crystal	symmetry	case	functional	result	experimental value
tetragonal CdIn2Se4	I-42m	-	GGA-PBE	volume per atom 29.9 Å³/atom	-
orthorhombic NiSi	Pmmn	+2.4% uniaxial deformation along [010]	GGA-PBE	maximum first-shell Si–neighbour separation r_max 2.687 Å; average lateral strain -1.107 %	-
zinc-blende HgSe	F-43m	-	PBE+D3	volume per atom 29.4 Å³/atom	volume = 28.07 Å³/atom (diffraction)
monoclinic Hf2ZrTiO8	Cm	-	r²SCAN	harmonic average of the effective mass of holes over crystal directions 2.912 m0	-
monoclinic Zr3Ti3C2N4	Cm	-	PET-MAD-S 1.6 (machine-learned potential)	formation energy from the elements -1.67 eV atom⁻¹	-
trigonal BiGaN2	P3m1	-	PET-MAD-S 1.6 (machine-learned potential)	volume per atom 16.0 Å³/atom	-
SiGe	P3m1	+2% uniaxial strain along [0001]	GFN1-xTB (tight binding)	volume per atom 23.3 Å³/atom	-
tetragonal LaNbO4	P-4m2	-	HSE	calculated band gap 2.80 eV	LaNbO4 (C2/c): optical gap = 4.35 eV (from a fit that allows for excitons, at an unstated temperature, by diffuse reflectance, on a powder)